Simulation summary

In the lab, HfN (Fm-3m) shows a volume of 11.53 Å³/atom (diffraction). According to PBEsol, HfN [P6<sub>3</sub>/mmc] has an atomic volume of 11.8 Å³ per atom.
At the PBEsol level, SnZrBa<sub>2</sub>O<sub>6</sub> [Fm-3m] (at p = 8 GPa) shows an atomic volume of 13.7 Å³ per atom.
At the LDA level, Al3Ta3N8 [P-6] (at 15 GPa) shows an atomic volume of 12.5 Å³ per atom.
At the CHGNet 0.3.0 (machine-learned potential) level, ordered Hf<sub>0.5</sub>Ti<sub>0.5</sub>VO<sub>4</sub> [C222] (under biaxial strain of -0.5% in the (010) plane) shows an atomic volume of 12.2 Å³ per atom.
Measurements on ZnTe (F-43m) find a volume of 28.08 Å³/atom (diffraction). According to MACE-MPA-0 (machine-learned potential), zincblende ZnTe has an atomic volume of 29.9 Å³ per atom.
According to PBE, zincblende Si<sub>0.5</sub>Ge<sub>0.5</sub> [F-43m] has an atomic volume of 22.1 Å³ per atom.
According to r2SCAN, Cs<sub>3</sub>BrI<sub>2</sub> [I4/mmm] (under biaxial strain of -1.5% in the (001) plane) has an atomic volume of 54.5 Å³ per atom.
Experiment gives unstrained ZrO2 (P21/c) a volume of 11.88 Å³/atom (diffraction). At the PBE level, anatase-type ZrO<sub>2</sub> [I4<sub>1</sub>/amd] (+0.5% uniaxial deformation along [001]) shows an atomic volume of 14.7 Å³ per atom.
According to PW91, ScBi2AlO6 [#146] has an atomic volume of 12.7 Å³ per atom.
According to MACE-MPA-0 (machine-learned potential), Zn<sub>2</sub>Hg<sub>2</sub>SnS<sub>5</sub> [Imm2] has an atomic volume of 24.9 Å³ per atom.
According to PET-OMat-S (machine-learned potential), CrTaN<sub>2</sub> [Pmm2] has an atomic volume of 9.6 Å³ per atom.
According to PBEsol, AlLaSrO<sub>4</sub> [I4mm] has an atomic volume of 12.5 Å³ per atom.
Measurements on unstrained CrI2 (Cmc21) find a volume of 33.43 Å³/atom (diffraction). According to PET-OMat-S+D3(BJ) (machine-learned potential), CrI<sub>2</sub> [P2<sub>1</sub>] (under biaxial strain of +4.5% in the (010) plane) has an atomic volume of 33.5 Å³ per atom.
At the PBE level, ZrHf<sub>2</sub>C<sub>3</sub> [P-3m1] shows an atomic volume of 12.8 Å³ per atom.
According to PET-OMat-S (machine-learned potential), CuTa [Pm-3m] (initialized in the CsCl-type phase) has an atomic volume of 15.1 Å³ per atom.
According to PBEsol, TiNbSr<sub>2</sub>O<sub>6</sub> [P4/mmm] (under biaxial strain of -1.5% in the (110) plane) has an atomic volume of 12.2 Å³ per atom.